compound; space group; case; observed; theory; remark; result
WC-type NbN; P-6m2; (11-20) surface, 4.4 Å film; -; GGA-PBEsol; -; "mean distance to the nearest neighbour 2.099 Å; distance between the film's outermost nuclei 2.755 Å; shortest distance between two atoms 2.055 Å"
hexagonal ReB2; P63/mmc; Ga substituting for B, 1 in 16; -; LAK; doubtful: it includes the strain energy of another functional's geometry; substitution energy 3.63 eV
rhombohedral PtTe; #166; (11-20) slab, 6.0 Å thick film; -; LDA; -; work function 4.84 eV
rhombohedral graphite (carbon); #166; 2D sheet, thickness of 2 layers; -; rev-vdW-DF2; -; "mean distance to the nearest neighbour 1.423 Å; height between the outermost atoms 3.358 Å; mean spacing of the layers 3.358 Å"
orthorhombic germanium monosulfide; #62; 2D sheet, thickness of 3 layers; GeS (Pnma): band gap 1.6 eV (nanostructure, 60 layers, absorption edge); HSE06@PBE; -; theoretical band gap 2.01 eV
monoclinic Ga3AlN3P; #8; (010) slab, 8.3 Å thick film; -; HSE06; -; theoretical smallest direct gap 2.296 eV
tetragonal MgPd6Au; #123; Ag-on-Pd substitution (next to 4 Au and 8 Pd), substituted fraction x = 1/24; -; GGA-PBEsol; -; substitution energy 0.04 eV
Na3PN2O6; Imm2; (010) surface, 10.5 Å film; -; revPBE; doubtful: it includes the strain energy of another functional's geometry; surface energy 0.17 J/m²
GaAl2P3; P3m1; (11-20) surface, 5.8 Å film; -; MS2; -; electron affinity 5.08 eV
monoclinic ordered Hf0.25Zr0.75Se0.5S1.5; #5; -; -; PET-OMAD-S (machine-learned potential); -; volume 23.2 Å³ per atom
zinc-blende SiGe; F-43m; (110) surface, 13.7 Å film, hydrogen-capped; Si0.5Ge0.5 (alloy, amorphous): optical gap 1.43 eV (film, hydrogenated a-Si,Ge:H, about 50 at.% Ge, magnetron sputtered, Tauc plot); LDA; -; theoretical band gap 0.82 eV
fluorite-type nickel disilicide; -; (110) slab, 9.6 Å thick film; -; SevenNet-0 (machine-learned potential); -; surface energy 0.83 J/m²